Simulation summary

rhombohedral Fe3 Mn1 (R-3m) was studied in PBEsol (remark: doubtful), where its formation energy equals 0.0 eV per atom.

Within PBEsol, monoclinic Ir1 Si2 Ti1 (P21/m) is found to have a formation energy of -0.7 eV per atom.

monoclinic Ni1 Pt5 Si8 V2 (Pm) was studied in SevenNet-l3i5 (machine-learned potential), where its formation energy equals -0.6 eV per atom.

Within PBE+D3(BJ), gamma-InSe (R3m) is found to have a formation energy of -0.5 eV per atom. As measured, it has a formation enthalpy of -118 kJ/mol, or -0.6115 eV/atom (rhombohedral, 298 K).

Within rev-vdW-DF2, monoclinic ordered SnS1.5Se0.5 (Cm) is found to have a formation energy of -0.5 eV per atom.

Within PBE+D3(BJ), a sheet of WMo3SeTe7 (Pm) (1 layer) is found to have a formation energy of -0.2 eV per atom.

orthorhombic Br1 Cl5 Cs1 Pd1 Rb1 (Imm2) was studied in r2SCAN, where its formation energy equals -1.4 eV per atom.

Within PBEsol, tetragonal ordered Ga0.75Al0.25P (I-42m) is found to have a formation energy of -0.4 eV per atom.

Within MACE-MPA-0 (machine-learned potential), cubic Ag1 Cl4 Cs3 (Pm-3m) is found to have a formation energy of -1.5 eV per atom.

In3Al2As5 (Imm2) was studied in PBEsol, where its formation energy equals -0.3 eV per atom.

triclinic Al5 N8 Sc1 Y2 (P1) was studied in LDA, where its formation energy equals -1.8 eV per atom.

monoclinic Bi1 Sb2 Sc1 Te6 (Cm) was studied in rVV10, where its formation energy equals -0.4 eV per atom.

Within PET-OMat-S (machine-learned potential), tetragonal nickel(II) sulfide (P42/mmc) is found to have a formation energy of -0.4 eV per atom. Experimentally, NiS (millerite, R3m) has a formation enthalpy of -84.868 kJ/mol (298.15 K).

triclinic Ge1 Hf1 O8 Pb1 Si1 (P-1) was studied in LDA, where its formation energy equals -2.4 eV per atom.

Within PET-OMat-S+D3(BJ) (machine-learned potential), monoclinic Cu1 Ga1 I4 (C2/m) is found to have a formation energy of -0.5 eV per atom.

Within PBE, orthorhombic Co2 Mo1 Nb1 Si2 (Pmn21) is found to have a formation energy of -0.6 eV per atom.

BeCdHg2Zn4Se4Te4 (Fmm2) was studied in PET-OMat-S+D3(BJ) (machine-learned potential), where its formation energy equals -0.4 eV per atom.

A two-dimensional structure of ordered CrBr0.5Cl2.5 was studied in PBE (remark: doubtful: it includes the strain energy of another functional's geometry), where its formation energy equals -1.1 eV per atom.

Within PBE, Li6CdCl8 (Fm-3m) is found to have a formation energy of -1.7 eV per atom.

Within PBEsol, gamma′-Ni3Al (Pm-3m) is found to have a formation energy of -0.4 eV per atom. In experiments on Ni3Al (Pm-3m), the formation enthalpy is -153 kJ/mol (298 K, Knudsen effusion mass spectrometry).

ilmenite NiTiO3 (R-3) was studied in r2SCAN (remark: not the ground state), where its formation energy equals -2.5 eV per atom. When it is measured, the formation enthalpy is -1202 kJ/mol (298 K, Kubaschewski's thermochemical tables).

Within MACE-MPA-0 (machine-learned potential), rhombohedral Br3 Ca1 Cl1 Sr1 (R3m) is found to have a formation energy of -2.3 eV per atom.

Fe2Ni3 (C2/m) was studied in MACE-MPA-0 (machine-learned potential), where its formation energy equals 0.0 eV per atom.

Within PBE, hexagonal C2 Si1 Ta1 (P63mc) (remark: doubtful: it includes the strain energy of another functional's geometry) is found to have a formation energy of 0.1 eV per atom.

Within PET-OMat-S (machine-learned potential), tetragonal Cd1 Li2 P2 Zn1 (P-4m2) is found to have a formation energy of -0.5 eV per atom.

Within rev-vdW-DF2, a two-dimensional structure of monoclinic ordered SnS0.5Se1.5 (Pm) (1L) is found to have a formation energy of -0.2 eV per atom.

orthorhombic Al3 Co1 Cu1 Ni1 (Amm2) was studied in r2SCAN, where its formation energy equals -0.5 eV per atom.

Within LDA, triclinic Nb1 O8 Sc2 Ta1 (P1) is found to have a formation energy of -3.6 eV per atom.

orthorhombic Cd1 In1 Ni2 Zr1 (Cmmm) was studied in PBE (remark: doubtful: it includes the strain energy of another functional's geometry), where its formation energy equals -0.2 eV per atom.

tetragonal Cd2 Mg1 Se4 Zn1 (I-4) was studied in MACE-MPA-0 (machine-learned potential), where its formation energy equals -0.8 eV per atom.

Within PBEsol+D3, a two-dimensional structure of rhombohedral ordered GaTe0.5Se0.5 (R3m) (1L) is found to have a formation energy of -0.3 eV per atom.

vacancy-ordered double perovskite cesium hexachloroplumbate(IV) was studied in PBE+D3(BJ) (remark: doubtful: it includes the strain energy of another functional's geometry), where its formation energy equals -1.5 eV per atom.